Simulation summary

| Compound | Symmetry | Case | Theory | Remark | Result | measured |
|---|---|---|---|---|---|---|
| RhCo2Al6 | P4/mmm | at 4 GPa | PET-OMat-S (machine-learned potential) | - | volume 15 Å³ per atom | - |
| ordered Ga0.5Al0.5As0.5Sb0.5 | Pmm2 | -3% biaxial strain in the (001) plane | SevenNet-0+D3(BJ) (machine-learned potential) | - | lowest optical phonon at the zone centre (negative if imaginary) 74.45 cm⁻¹ | - |
| ordered ScIn0.5Ga0.5O3 | Cm | - | mBJ | - | hole mass (harmonic mean over directions) 2.748 m_e | - |
| CuNi2Fe | R3m | - | EAM (force field) | - | elastic constant C44 50.76 GPa; Poisson's ratio (Hill average) 0.319; longitudinal speed of sound in a polycrystal 5.106 km/s; transverse speed of sound in a polycrystal 2.633 km/s; elastic Debye temperature 390.8 K | - |
| lithium fluoride | - | +0.5% uniaxial strain along [001] | GGA-PBE | - | calculated band gap 8.9 eV | unstrained LiF (Fm-3m): band gap = 13.7 eV (single crystal, direct) |
| PdPtNi2 | P4/mmm | - | MACE-MPA-0 (machine-learned potential) | - | lowest optical phonon at the zone centre (negative if imaginary) 94.66 cm⁻¹ | - |
| germanium carbide | R-3m | - | PBE0@PBE | - | calculated smallest direct gap 3.381 eV | - |
| InBPSb | P3m1 | - | GGA-PBE | - | formation energy 0.1 eV per atom | - |
| 10H-SiC | P3m1 | -1.2% uniaxial strain along [0001] | GFN1-xTB (tight binding) | - | energy relative to the unstrained cell 2.205 meV/atom; uniaxial stress, positive in tension -5.212 GPa | - |
| In3P2As | P3m1 | - | PET-OMAD-S (machine-learned potential) | - | lowest optical phonon at the zone centre (negative if imaginary) 42.81 cm⁻¹ | - |
| ZnMg2O3 | Pmmm | at 1.5 GPa | MACE-MPA-0 (machine-learned potential) | - | volume 10 Å³ per atom | - |
| sodium bromide | P63/mmc | started as P-62m | GGA-PBE | - | bulk modulus 19 GPa | NaBr (phase not stated): bulk modulus = 19.4 GPa (293 K, cubic, from single-crystal elastic constants) |
| Hf2CN | Cm | - | DFT-LDA | doubtful: it includes the strain energy of another functional's geometry | formation energy -1.6 eV per atom | - |
| NbTaO5 | P2/m | -1.5% biaxial strain in the (010) plane | GGA-PBEsol | - | longest distance from Ta to its first shell of neighbours 2.033 Å; strain normal to the (010) plane 0.466 % | - |
| Al4Cu2CoIr | Cmm2 | +1.5% uniaxial strain along [010] | MACE-MPA-0 (machine-learned potential) | - | volume 13 Å³ per atom | - |
| ordered Ge0.75Si0.25O2 | C2/m | - | MS2 | doubtful: it includes the strain energy of another functional's geometry | formation energy -2.0 eV per atom | - |
| AgNaTe | Pnma | at 8 GPa | r2SCAN meta-GGA | - | lattice constant a 7.284 Å; lattice constant b 4.358 Å; lattice constant c 8.174 Å; density 6.617 g/cm³; mean distance to the nearest neighbour 2.831 Å; mean distance from the Te site to its 9 nearest neighbours 2.938 Å | - |
| BeLa3PS4 | P-43m | +2.4% biaxial strain in the (111) plane | GGA-PBEsol | - | volume 26 Å³ per atom | - |
| Ga7P4As3 | R3 | -0.5% biaxial strain in the (0001) plane | GGA-PBEsol | - | energy relative to the unstrained cell 0.579 meV/atom; mean in-plane stress, positive in tension -0.899 GPa | - |
| ordered W0.5Mo0.5Se1.5Te0.5 | - | two-dimensional structure, +1.5% uniaxial strain along a shortest lattice vector | HSE06@PBE | doubtful | ionization potential 5.4 eV | - |
| ordered Sb0.5PAs0.5Ga | Imm2 | - | GGA-PBE | - | formation energy -0.1 eV per atom | - |
| cubic SrZrO3 | Pm-3m | - | GGA-PBEsol | - | volume 14 Å³ per atom | SrZrO3 (Pnma): volume = 13.79 Å³/atom (diffraction) |
| ordered Ge0.5Si2.5C | Pmm2 | - | GGA-PBE | - | density of states within about 0.2 eV of the Fermi level 0.086 states/eV per atom | - |
| zirconium | Ibam | - | EAM (force field) | doubtful: it relaxed to a cell whose proportions differ from the given one's by over 8% | volume 24 Å³ per atom | Zr (Im-3m): volume = 23.72 Å³/atom (diffraction) |